First-principles data

Formula & Symmetry & Case & Functional & Remark & Result & expt. \\
\hline
Fe2RhRuSi4Sr2 & C222 & - & PBEsol & - & density of states within about 0.2 eV of the Fermi energy 0.635 states/eV per atom; modulus of rigidity (Hill average) 66.87 GPa; VRH Young's modulus 161.1 GPa; polycrystalline Poisson's ratio ν (Hill average) 0.205; polycrystalline longitudinal elastic wave velocity vl 5.517 km s⁻¹; vt (polycrystal) 3.361 km s⁻¹ & - \\
cesium lead bismuth fluoride (CsPbBiF6) & P312 & - & PBEsol & - & bulk modulus K 19 GPa & - \\
L12 FeNi3 & - & -1.2% biaxial strain in the (001) plane & HSE06 & - & total magnetic moment per atom 1.52 μB/atom & unstrained FeNi3 (Cu3Au type, Pm-3m): saturation moment per atom 1.2 μB (0 K, ordered state) \\
Mo-Pd compound MoPd4 & I4/m & +2% biaxial strain in the (001) plane & r2SCAN & without LO-TO splitting & highest optical phonon frequency at Γ 208 1/cm & - \\
MAX-phase CGaNb2 & - & - & r2SCAN & without LO-TO splitting & highest optical phonon frequency at Γ 632 1/cm & - \\
Ti6SiAs & Pm-3 & - & PBEsol & doubtful & EPC constant λ 1.229; electronic mean free path at room temperature 0.984 nm & - \\
Ca-Mg compound CaMg & Pm-3m & on the lattice of CaZn & BEEF-vdW & - & calculated bandgap energy 0.00 eV & - \\
lead telluride (PbTe) & P63/mmc & +1.2% biaxial strain in the (11-20) plane & PBEsol & - & volume 34.3 Å^3/atom & unstrained PbTe (Fm-3m): volume 33.61 Å³/atom (298 K, diffraction) \\